First-principles data

According to r2SCAN+D3(BJ), NaLi2BrI2 (I4/mmm) (at 1 GPa) has a volume of 25.2 Å³/atom.

According to DFT (r2SCAN), HfCuSn (F-43m) has a volume of 19.5 Å³/atom.

In the lab, Mg2GeO4 (Fd-3m) at ambient pressure shows a volume of 10.01 Å³/atom (diffraction). At the r2SCAN+D3(BJ) level, Mg2GeO4 (Cmc21) (at 5 GPa) shows a volume of 9.0 Å³/atom.

According to r2SCAN+SOC, Sc4BiAs2Te (Cmmm) has a volume of 23.4 Å³/atom.